Rb2YScS4 (P2/m)
functional: r2SCANh
calculated band gap: 2.97 eV

SrOF (C2/m)
functional: DFT (PBEsol)
bulk modulus: 77 GPa

trigonal Fe2Zn2Ge (P-3m1)
functional: HSE06 hybrid DFT
density of states within about 0.2 eV of the Fermi level: 0.233 states/eV per atom
spin polarisation near the Fermi level: -21.76 %
shear modulus (Hill average): 48.82 GPa
Young's modulus (Hill average): 123.8 GPa
elastic constant C11: 173.2 GPa
elastic constant C12: 73.66 GPa

rhombohedral LiCdP (R-3m)
functional: TASK
calculated smallest direct gap: 2.101 eV
expt.: LiCdP (half-Heusler, F-43m): band gap = 1.3 eV

tetragonal CuZn2AlS4 (I-42m)
functional: HSE06 hybrid DFT
calculated smallest direct gap: 3.099 eV

rhombohedral Mg2Cd5Te7 (R3m)
functional: HSE06 hybrid DFT
calculated band gap: 1.83 eV

Ba3SrCaO5 (Cm)
functional: DFT (PBEsol)
volume: 18.5 Å³ per atom

trigonal NbMo7C4 (P3m1)
functional: SG4
formation energy: -0.22 eV per atom

Heusler TiCo2Al, (001) biaxial strain, ε∥ = +3.6%, ε⊥ = 0
functional: PBEsol+DMFT
largest lasting moment of a d shell in the paramagnet: 0.407 μB
largest instantaneous moment of a d shell: 1.584 μB
mass enhancement of the quasiparticles: 1.823

Fe2CrCSn (P4/mmm), +3% uniaxial strain along [001], other dimensions held
functional: DFT (PBEsol)
remark: without LO-TO splitting
highest zone-center phonon frequency: 605 cm⁻¹

monoclinic Ba4ZnCdAs4 (Cm)
functional: PET-OMat-S (machine-learned potential)
Poisson's ratio (Hill average): 0.266
longitudinal speed of sound in a polycrystal: 3.174 km/s
transverse speed of sound in a polycrystal: 1.793 km/s
elastic Debye temperature: 184.7 K

CSi3 (Cmcm)
functional: r2SCAN meta-GGA
density of states within about 0.2 eV of the Fermi level: 0.079 states/eV per atom

zinc aluminate spinel, [110] axis strained uniaxially by -2.25%
functional: HSE06 hybrid DFT
volume: 9.3 Å³ per atom
expt.: unstrained ZnAl2O4 (Fd-3m): volume = 9.46 Å³/atom (diffraction)

orthorhombic Bi2GeO5 (Cmc21)
functional: LC-ωPBE
calculated smallest direct gap: 8.824 eV
expt.: Bi2GeO5 (orthorhombic, Cmc21): optical gap = 3.35 eV (powder, nanostructure, from absorption edge near 370 nm, nanosheet microflowers, UV-vis diffuse reflectance)

tetragonal cadmium thiogallate (CdGa2S4) (I-4), same cell size and shape as CoGa2S4
functional: r2SCAN meta-GGA
remark: doubtful: two programs disagree under PBEsol
mean distance to the nearest neighbour: 2.288 Å

tetragonal TaAu6Al (P4/mmm), same cell size and shape as TaPt6Al
functional: DFT (PBEsol)
remark: without LO-TO splitting
highest zone-center phonon frequency: 262 cm⁻¹